formula & space group & system & method & remark & result & lab value \\
\hline
cubic RuSi & Pm-3m & under uniaxial tension along [111], all other stress components relaxed & r2SCAN & - & volume change at 1% tensile strain 0.3 %; volume change at 2.5% tensile strain 0.8 %; volume change at 5% tensile strain 1.7 %; volume change at 7.5% tensile strain 2.7 % & - \\
In₂O₃(111) (bixbyite, clean surface) & - & surface O atom (bonded to H and 3 In; 0.1 Å above the adsorbate-free surface's top heavy atom) beside reacted EtSH (split into C2H5S (on In) and H (on O)), surface coverage 0.56 nm⁻² & PBEsol ΔSCF on r2SCAN+rVV10 geometries & its lab check passed, but had no case like this; other products may be lower & EB(O 1s) (adsorbate-free surface E_vac = 0, calibrated to one experimental line) 537.00 eV; EB(O 1s) − EB(substrate O 1s) 1.90 eV & - \\
cubic Ag₂ScAl & Fm-3m & - & RPBE & - & a 6.6787 Å & a = 6.564 Å \\
a 6-layer stack of WSe2 in AbA BcB CaC AbA BcB CaC stacking & - & sites lettered from the bottom, anions in capitals & LDA & not checked against measurements & site-averaged electrostatic potential difference φ_2 − φ_1 (layers indexed bottom to top) -52.4 mV; site-averaged electrostatic potential difference φ_3 − φ_2 (layers indexed bottom to top) -65.9 mV; site-averaged electrostatic potential difference φ_4 − φ_3 (layers indexed bottom to top) -65.4 mV; site-averaged electrostatic potential difference φ_5 − φ_4 (layers indexed bottom to top) -65.5 mV; site-averaged electrostatic potential difference φ_6 − φ_5 (layers indexed bottom to top) -78.3 mV & - \\
gaseous V(OH)3⁺ & - & doublet, cation of: trihydroxovanadium & ωB97X-D3(BJ) & - & V(center)–O(ligand) distance 1.687 Å; O–V–O interatomic angle 120 degrees & - \\
conversion of the ring species cyclo[C(CHCH₃)CHCHCHCHCH]* to cyclo[C(CHCH₂)CHCHCHCHCH]* with release of H* onto Mo(321) & - & - & RPBE//rev-vdW-DF2 & not checked against measurements & surface reaction energy ΔE, each adsorbate in its own cell -0.31 eV & - \\
production of OAc⁻ plus Rh(NH₂)(OAc) by dissociative attachment of a free electron to vapor-phase Rh(NH₂)(OAc)₂ & - & - & ωB97M-V//ωB97X-D3(BJ) & not checked against measurements & thermochemical threshold at 0 K -0.09 eV & - \\
underdense amorphous InGaZnO₄ of density 5.24 g/cm³ & - & Zn atom (bonded to 3 O; 3.58 Å from the defect) at interstitial H (charge -1; as a hydroxyl; nearest metals Ga at 2.5 Å, Ga at 2.7 Å, In at 2.7 Å, Ga at 3.3 Å and Zn at 3.3 Å) & HSE06 on r2SCAN geometries & such values missed their lab check; a learned potential made the glass; metals trap two of the electrons, and in HSE06 such forms are almost never as stable as charge +1; includes a lasting rearrangement of the glass & nuclear quadrupole coupling constant C_Q of ⁶⁷Zn 54.8 MHz & - \\
4H-SiC & P63mc & P on C's site next to interstitial H, in its lowest form at each charge & HSE06 & the pair may not be bound; not checked against measurements & relaxation volume ΔV_rel of the +2 charge state, Fermi energy at the valence band edge 14.4 Å^3; relaxation volume ΔV_rel of the +2 charge state, Fermi energy at the conduction band edge 15.1 Å^3; biaxial strain coefficient of the formation energy ((001) plane, tensile strain positive) in charge state +2, Fermi energy at the valence-band maximum -414 meV/%; strain derivative of the defect formation energy for uniaxial stress along [100] (tensile strain positive), charge state +2, EF at the VBM, minimum over defect orientations -177 meV/%; strain coefficient of the formation energy (tension positive) for uniaxial loading along [100] with free lateral relaxation, most positive over orientations, charge +2, Fermi level at EV -154 meV/% & - \\
diamond cubic Si & Fd-3m & B on Si's site next to In on Si's site, charge -1, C3v symmetry & PBEsol at r2SCAN's lattice & - & mean bond length d_B–Si from the defect B to its 3 nearest Si atoms (64-atom host supercell, 1×1×1 k-mesh) 2.032 Å & - \\
gaseous CF3CH2CH3 & - & name: 1,1,1-trifluoropropane & CCSD(T)//ωB97X-D3(BJ) & - & IE_v 13.20 eV; adiabatic ionization energy 11.74 eV & - \\
cyclo[CH(SiH2)CHCHCHCH] adsorbed on Co/Si-terminated CoSi(100) & - & - & rev-vdW-DF2 & - & q_Bader(ads) -0.59 e; adsorption-induced work function change at a coverage of one adsorbate per 1.17 nm² -0.54 eV; ω_max of the adsorbate (harmonic) 3097 1/cm & - \\
gaseous Rh(MeCp)(CO)2 & - & - & ωB97M-V//PBE0-D3(BJ) & - & spin multiplicity of the ground state 1 & - \\
OH-terminated amorphous SiO₂ (4.1 OH nm⁻²) & - & C atom (in a molecule with no bond to the surface; bonded to 3 H and C; C-C 1.52 Å) of intact adsorbed (2,4-dimethylpentadienyl)(ethylcyclopentadienyl)ruthenium, surface coverage 0.69 nm⁻² & PBEsol ΔSCF on r2SCAN+rVV10 geometries & not checked against measurements; one small patch, and a learned potential made the glass; the surface is metastable, as it has a lower form & core-level C 1s binding-energy shift (relative to C bonded to 3 H and C in gaseous Ru(EtCp)(dmpd), 1.52 Å from its heavy neighbour) -0.44 eV & - \\
an isolated pair of neutral Ca and Kr atoms & - & lowest electronic state found, relative to the separate atoms & scalar-relativistic Hartree-Fock & not checked against measurements & interatomic potential at 0.6 Å 754.6 eV; interatomic potential at 0.7 Å 476.3 eV; interatomic potential at 0.8 Å 316.7 eV; interatomic potential at 0.9 Å 213.9 eV; interatomic potential at 1 Å 144.6 eV; interatomic potential at 1.1 Å 100.9 eV & - \\
wurtzite Al₀.₇₅Sc₀.₂₅N doped with Zr (6.25% of cation sites), charge-compensated by cation vacancies (2.08% of cation sites) & - & σ = 0, Al₃₂Sc₁₂Zr₃N₄₈ SQS (one configuration), homogeneous P reversal, wurtzite → h-BN-like → inverted wurtzite & LDA & not checked against measurements & ΔEsw (switching barrier) 53.2 meV per formula unit; end-point energy difference of the switching path (final minus initial) at fixed dopant arrangement 9.6 meV per formula unit; Ps along c (ΔP/2) 99.3 μC/cm2 & - \\